Calculated properties

With r2SCAN+D4, we obtain for B2 ScRh (Pm-3m) an E$_{f}$ of -1.1 eV/atom. Measurements on it find a formation enthalpy of -189 kJ/mol.
Calculations on Mn5Si3O12 (Ia-3d) with HSE06 yield a bulk modulus K of 149 GPa. Measurements on it find a bulk modulus of 151.6 GPa (garnet, single crystal, K0' = 6.4, high-pressure X-ray diffraction).
With OFR2, we obtain for Sm4GaSbS9 (Aea2) an E$_{f}$ of -1.7 eV/atom.
Calculations on half-Heusler IrMnSn with HSEsol yield a cell length a of 6.115 Å. When it is measured, a = 6.182 Å (diffraction).